WZrC₂ (P6̄m2, No. 187), (112̄0) surface, 4.6 Å thin film / DFT-LDA / work function: 3.61 eV
rock-salt VC, (001) surface, 12.5 Å thin film / GGA-PBE / work function: 4.24 eV; vs measured: VC (Fm-3m): work function 3.85 eV (298 K)
osbornite (TiN), (001) surface, 6.4 Å thin film / DFT-LDA / work function: 3.20 eV; vs measured: TiN (Fm-3m): work function 4.7 eV
graphite (C) (P6₃/mmc, No. 194), two-dimensional (2D) nanosheet, 5-layer stack / rVV10 / work function: 4.33 eV; vs measured: C (graphene monolayer, P63/mmc): work function 4.4 eV (monolayer, UPS)